First-principles data

Q: What does r2SCAN+rVV10 give for a Mg atom occupying a Mn lattice site in Ti2MnPd9 (P4/mmm, No. 123) (1 in 4)?
A: The substitution energy E_sub is -0.35 eV.

Q: What does HSE give for the Cd5SSeTe3 (010) surface (Cm, No. 8) (8.9 Å film)?
A: The E_surf is 0.24 J/m².

Q: What does PET-OMat-S (machine-learned potential) give for the BaIrRhCu (11-20) surface (R3m, No. 160) (4.3 Å film)?
A: The E_surf is 1.22 J/m².

Q: What does HSEsol give for B-ditantalum pentoxide?
A: The calculated minimum vertical band gap is 4.761 eV.
As measured, Ta2O5 (Amm2) has a band gap of 4.0 eV (powder, diffuse reflectance).

Q: What does r²SCAN give for Ta2NbCo9 (R-3m)?
A: The atomic volume is 11.7 Å^3/atom.

Q: What does HSE give for the (100) surface of Zr3TiN4 (I4/mmm) (6.7 Å film) (remark: doubtful: it includes the strain energy of another functional's geometry)?
A: The E_surf is 1.44 J/m².

Task: estimate the HSE result for the NaO3Cl (001) surface (P213, No. 198) (9.9 Å film).
Answer: calculated minimum vertical band gap 6.999 eV

Q: What does r2SCAN+D3(BJ) give for Ta2BSe2 (R-3m, No. 166)?
A: The atomic volume is 17.7 Å^3/atom.